Computed values

Compound	Space group	System	Method	Remark	Result	expt.
rock-salt indium(III) nitride(001)	-	4.7 Å thick film	DFT-LDA	-	density of states within about 0.2 eV of the Fermi energy 0.106 states/eV per atom	-
orthorhombic germanium monoselenide	-	ultrathin sheet, N = 2 layers	optB88-vdW	-	IP 5.04 eV	GeSe (orthorhombic layered, Pnma): ionisation energy 5.48 eV (XPS)
cadmium(II) chloride (CdCl2)	Pnnm	-	HSE06 hybrid DFT	-	theoretical band gap 3.75 eV	CdCl2 (R-3m): band gap 6.4 eV (single crystal, near-normal-incidence reflectance)
ordered Sn0.25Si0.75(010)	Fmm2	H-passivated thin film, t = 9.6 Å	optB88-vdW	-	IP 4.71 eV	-
yttrium hypocarbide electride(11-20)	-	5.4 Å thick film	DFT (PBE)	-	mean nearest-neighbour (NN) spacing 2.311 Å; slab thickness between the outermost nuclei 3.576 Å; minimum atomic pair distance r_min 2.276 Å	-
ZnN2H4Se	P21	-	DFT (PBEsol)	-	a-axis lattice constant 3.872 Å; cell parameter along the b axis 6.386 Å; c-axis lattice parameter 7.202 Å	-
Ca-Mg-Hf compound CaMg4Hf	P-6m2	neutral vacancy on the hafnium sublattice, 36-atom simulation cell, with respect to the elemental phases	PET-OMat-S (machine-learned potential)	-	formation energy 0.36 eV	-
germanium(IV) selenide (GeSe2)	P-3m1	-	r2SCAN+rVV10	-	density of states within about 0.4 eV of the Fermi energy 0.191 states/eV per atom	-
Al-Cu compound AlCu	P4/mmm	(110) facet, 11.8 Å thick film	DFT (PBE)	doubtful: it includes the strain energy of another functional's geometry	surface energy γ 1.03 J/m^2	-
ordered Ga0.75Al0.25As(11-20)	P3m1	8.0 Å thick film	PET-OMAD-S (machine-learned potential)	-	surface energy γ 0.62 J/m^2	-
Al4GeO8	C2/m	cadmium at the aluminum position (6-fold site), site fraction 1/8	r2SCAN meta-GGA	-	total spin moment m_s of the cell 0.999 μB; maximum local spin moment 0.260 μB	-
stannic oxide (SnO2)	P42/nmc	-	r2SCAN meta-GGA	-	a-axis lattice constant 3.549 Å; c-axis lattice parameter 5.429 Å; ρ 7.318 g/cc; mean nearest-neighbour (NN) spacing 2.018 Å; average distance d_avg from Sn to the 4 nearest atoms 2.018 Å	SnO2 (rutile, P42/mnm): density 6.85 g/cm³